{"compound": "tetragonal Bi2Zn intermetallic", "space_group": "I4/mmm", "method": "DFT (PBEsol)", "average volume per atom [Å³/atom]": 25.6}
{"compound": "tetragonal InBSb2", "space_group": "P-4m2", "method": "PET-MAD-S 1.6 (machine-learned potential)", "average volume per atom [Å³/atom]": 25.6}
{"compound": "monoclinic Sn2SeS", "space_group": "P2_1/c", "system": "(2,2) superlattice", "method": "DFT-LDA", "average volume per atom [Å³/atom]": 24.6}
{"compound": "Li4ZnFeO4", "space_group": "P-3m1", "system": "2 + 2 superlattice", "method": "PET-OMat-S (machine-learned potential)", "average volume per atom [Å³/atom]": 9.0}
{"compound": "hexagonal tungsten sulfide selenide", "space_group": "P-6m2", "system": "(2,2) superlattice", "method": "DFT-LDA", "average volume per atom [Å³/atom]": 18.2}
{"compound": "tetragonal MgGeAsP", "space_group": "P-4", "system": "(2,2) superlattice", "method": "DFT (PBE)", "average volume per atom [Å³/atom]": 24.3}
{"compound": "Sn2S2TeSe", "space_group": "P3m1", "system": "1 + 1 superlattice", "method": "PBE+D3(BJ)", "average volume per atom [Å³/atom]": 25.3}
{"compound": "In2GaP2Sb", "space_group": "P3m1", "method": "PET-OMat-S (machine-learned potential)", "average volume per atom [Å³/atom]": 27.6}
{"compound": "tetragonal Cu2TlInSe2S2", "space_group": "P-4", "system": "(2,2) superlattice", "method": "PET-OMat-S (machine-learned potential)", "average volume per atom [Å³/atom]": 24.1}
{"compound": "hexagonal cesium calcium tribromide", "space_group": "P6_3/mmc", "method": "DFT (PBE)", "average volume per atom [Å³/atom]": 40.0}
{"compound": "wurtzite mercury(II) selenide", "measured": "HgSe (F-43m): volume 28.15 Å³/atom (diffraction)", "method": "Stillinger-Weber (force field)", "average volume per atom [Å³/atom]": 28.1}
{"compound": "Fe4NiPtB6", "space_group": "C2/m", "system": "2 + 2 superlattice", "method": "MACE-MPA-0 (machine-learned potential)", "average volume per atom [Å³/atom]": 8.4}
{"compound": "monoclinic Be2IBr3", "space_group": "Cm", "method": "rev-vdW-DF2", "average volume per atom [Å³/atom]": 28.3}
{"compound": "orthorhombic SiGeS4", "space_group": "Pbcm", "system": "(2,2) superlattice", "method": "r2SCAN+D3(BJ)", "average volume per atom [Å³/atom]": 25.1}
{"compound": "LuScPBi", "space_group": "P2/m", "system": "1 + 1 superlattice", "method": "PET-OMat-S (machine-learned potential)", "average volume per atom [Å³/atom]": 23.9}
{"compound": "Al2AsP", "space_group": "Pmmn", "system": "4 + 4 superlattice", "method": "PET-OMAD-S (machine-learned potential)", "average volume per atom [Å³/atom]": 16.9}
{"compound": "PdNiGeSi", "space_group": "Pm", "method": "DFT-LDA", "average volume per atom [Å³/atom]": 13.6}
{"compound": "hexagonal manganese cobalt silicide MnCoSi", "space_group": "P6_3/mmc", "measured": "MnCoSi (Pnma): volume 12.34 Å³/atom (diffraction)", "method": "DFT (PBEsol)", "average volume per atom [Å³/atom]": 10.9}
{"compound": "cubic dimagnesium germanide", "method": "PET-MAD-S 1.6 (machine-learned potential)", "average volume per atom [Å³/atom]": 21.5}
{"compound": "monoclinic InGa2AlAs2P2", "space_group": "Pm", "system": "(2,2) superlattice", "method": "DFT (PBEsol)", "average volume per atom [Å³/atom]": 22.7}
{"compound": "tetragonal BaSrMoWO6", "space_group": "P4mm", "system": "(1,1) superlattice", "method": "DFT (PBE)", "average volume per atom [Å³/atom]": 13.2}
{"compound": "NiPtFe2", "space_group": "P4/mmm", "system": "2 + 2 superlattice", "method": "DFT (PBE)", "average volume per atom [Å³/atom]": 12.7}
{"compound": "monoclinic Zr4CN3", "space_group": "C2/m", "method": "PET-OMat-S (machine-learned potential)", "average volume per atom [Å³/atom]": 12.4}
{"compound": "SnGeO4", "space_group": "P-421m", "method": "DFT (PBEsol)", "average volume per atom [Å³/atom]": 10.8}